DFT results

formula, symmetry, case, functional, remark, electron work function [eV], experimental value
tetragonal MgMo2Si2, P4/mbm, "(100) face, film 6.6 angstroms in thickness", HSEsol, -, 4.24, -
tetragonal Nb6MoCr, I4/mmm, "(100) face, film 4.5 angstroms in thickness", optPBE-vdW, -, 4.53, -
tetragonal Ir4Ni5, I4/mmm, "(110) face, film 11.0 angstroms in thickness", DFT (LDA), -, 5.03, -
tetragonal AgCu3, P4/nmm, "(100) face, film 6.8 angstroms in thickness", DFT-r2SCAN, -, 4.22, -
orthorhombic Ir5Rh4, Immm, "(010) face, film 8.1 angstroms in thickness", DFT-r2SCAN, -, 4.74, -
orthorhombic NiS2, Pnnm, "(100) face, film 18.1 angstroms in thickness", DFT-PBEsol, -, 5.15, -
TaSn2, P6222, "(0001) surface, 9.8 Å film", optPBE-vdW, -, 4.41, -
MgSc3Ni2, P4/mmm, "(110) surface, 8.9 Å film", DFT-r2SCAN, -, 3.44, -
orthorhombic RuNiAl, Cmcm, "(001) face, film 7.5 angstroms in thickness", DFT-PBEsol, -, 4.70, -
Ta4Rh5, -, "film with its surfaces parallel to the (100) planes, approx. thickness: 8 Å, orientation: {110} (parent cubic basis), substitution: Co for outermost Rh", DFT-HSE06, doubtful: the result may owe much to the strain of another method's geometry, 4.14, -
tetragonal ScZrRuCo, P4mm, "(110) face, film 6.7 angstroms in thickness", DFT-PBEsol, -, 4.26, -
cubic Mn2FeGa, Fm-3m, "(110) face, film 8.2 angstroms in thickness", DFT (LDA), -, 4.47, -
RhGe4, P3121, "(10-10) surface, 3.6 Å film", r²SCAN+rVV10, -, 4.75, -
orthorhombic Zr6FeCo5, Cmmm, "(010) face, film 20.0 angstroms in thickness", DFT-PBEsol, -, 3.89, -
tetragonal Nb8Mn, I4/mmm, "(100) face, film 14.5 angstroms in thickness", DFT-PBEsol, -, 3.82, -
Pt, I4/mmm, "(110) surface, 11.9 Å film", DFT-HSE06, -, 5.63, Pt (Fm-3m): work function 5.4 eV ((110) face)
La2Zn6Ge3, P-62m, "(10-10) surface, 13.2 Å film", r²SCAN+SOC, -, 3.17, -
orthorhombic NbW2Mo3, Cmmm, "(010) face, film 4.7 angstroms in thickness", DFT-r2SCAN, -, 3.82, -
cubic ScHfIrCo, F-43m, "(110) face, film 9.0 angstroms in thickness", DFT-PBEsol, -, 4.17, -
orthorhombic HfZrSn, Pnma, "(100) face, film 11.7 angstroms in thickness", r²SCAN+SOC, -, 3.67, -
tetragonal CsCuBr3, I4/mmm, "(100) face, film 3.7 angstroms in thickness", DFT-r2SCAN, -, 5.76, -
Au2PdSn, I-4m2, "(100) surface, 6.1 Å film", DFT-PBEsol, -, 4.79, -
Fe2Pd6Ag, -, "film with its surfaces parallel to the (001) planes, ~8 Å thick, indexed on the ordered crystal's axes", DFT-r2SCAN, -, 4.26, -
Ti3Al, P63/mmc, "(10-11) surface, 16.8 Å film", DFT-PBEsol, -, 4.03, -